Benchmark for tetragonal TlInSe2

Pressure slope of the gap
- calculated, r²SCAN+rVV10: -84.6 meV/GPa
- lab: -148 meV/GPa (TlSe type, single crystal, indirect gap, optical absorption)

Band gap
- calculated, HSE06, corrected for spin-orbit coupling: 1.04 eV
- calculated, LAK: 1.44 eV
- calculated, GW (G₀W₀@PBE): 1.35 eV
- calculated, GW (G₀W₀@r²SCAN): 1.55 eV
- calculated, DFT-PBE: 0.69 eV
- calculated, mBJ: 1.36 eV
- calculated, r²SCAN with spin-orbit coupling, on the r²SCAN+rVV10 structure: 0.73 eV
- calculated, DFT-PBEsol: 0.40 eV
- calculated, DFT-HSE06: 1.11 eV
- calculated, r²SCAN+rVV10, corrected for spin-orbit coupling: 0.70 eV
- calculated, PBE0: 1.85 eV
- calculated, DFT-r2SCAN: 1.04 eV
- calculated, WC: 0.53 eV
- calculated, GW (G₀W₀@PBEsol): 1.09 eV
- lab: 1.1 eV
- lab: 1.22 eV (single crystal, 300 K, indirect)
- lab: 1.21 eV (single crystal, indirect)

C33
- calculated, DFT-PBEsol: 78.83 GPa
- calculated, PET-OMAD-S (machine-learned potential): 75.69 GPa
- calculated, revPBE+D3: 78.5 GPa
- calculated, PBE0: 78.6 GPa
- calculated, vdW-DF2: 60.7 GPa
- calculated, vdW-DF3-opt2: 76.4 GPa
- calculated, DFT (LDA): 85.54 GPa
- calculated, BEEF-vdW: 66.3 GPa
- calculated, AM05: 73.3 GPa
- calculated, PBE+D3: 77.1 GPa
- calculated, DFT-HSE06: 77.3 GPa
- calculated, DFT-PBE: 67.9 GPa
- calculated, vdW-DF-cx: 79.8 GPa
- calculated, DFT-r2SCAN: 80.3 GPa
- lab: 83.54 GPa (single crystal, ultrasonic pulse-echo overlap)

C44
- calculated, DFT-HSE06: 9.4 GPa
- calculated, PET-OMAD-S (machine-learned potential): 12.37 GPa
- calculated, HSE06+D3: 16.4 GPa
- calculated, vdW-DF3-opt2: 13.3 GPa
- calculated, r²SCAN0: 11.9 GPa
- calculated, DFT-PBEsol: 12.93 GPa
- calculated, vdW-DF2: 7.1 GPa
- calculated, DFT-r2SCAN: 11.7 GPa
- calculated, AM05: 11 GPa
- calculated, PBE0: 9.9 GPa
- calculated, revPBE+D3: 15.2 GPa
- calculated, DFT (LDA): 15.3 GPa
- calculated, DFT-PBE: 8.4 GPa
- calculated, optB86b-vdW: 13.3 GPa
- lab: 11.88 GPa (single crystal, ultrasonic pulse-echo overlap)